- Lu4 S3 (No. 166): r2SCAN+rVV10 calculated band gap 0.00 eV
- N2 O1 Si2 (No. 36): GW (G0W0 from r2SCAN) calculated band gap 7.60 eV
- Ba1 Pd2 S4 (No. 11): DD-r2SCANH with spin-orbit coupling calculated band gap 1.70 eV
- monoclinic Ga2S3 (Cc): HSE06 calculated band gap 2.96 eV [expt.: band gap 3.2 eV]
- ZrCuSiAs-type LaZnAsO (P4/nmm): DD-RSH-CAM with spin-orbit coupling calculated band gap 1.46 eV [expt.: band gap 1.5 eV (tetragonal ZrCuSiAs-type, quoted from earlier work)]
- In2 Te6 Zn3 (No. 146): HSE06 calculated band gap 1.58 eV
- Ge1 Mg1 Na2 Te4 (No. 121): HSE06 calculated band gap 0.87 eV
- C2 La2 Se1 (No. 15): HSE06 calculated band gap 0.00 eV
- cubic SrSnO$_3$ (No. 221): DD-RSH-CAM with spin-orbit coupling calculated band gap 4.57 eV [expt.: SrSnO3 (Pnma): band gap 3.9 eV (powder, 295 K, UV-Vis-NIR reflectance)]
- Mg2 N3 Ta1 (No. 36): HSE06 calculated band gap 4.23 eV
- ScAlCO (P63mc): TASK calculated band gap 1.92 eV
- B1 F1 Mg2 O3 (No. 62): HSE06 calculated band gap 6.54 eV
- Be1 Cd3 S4 (No. 121): HSE06 calculated band gap 2.70 eV
- Cr1 Cs1 O7 V2 (No. 13): r2SCAN+U calculated band gap 1.88 eV
- Ge3 Ti3 V2 (No. 193): r2SCAN calculated band gap 0.00 eV
- Zn2GaO2N (Cmc21): HSE06+D3 calculated band gap 2.70 eV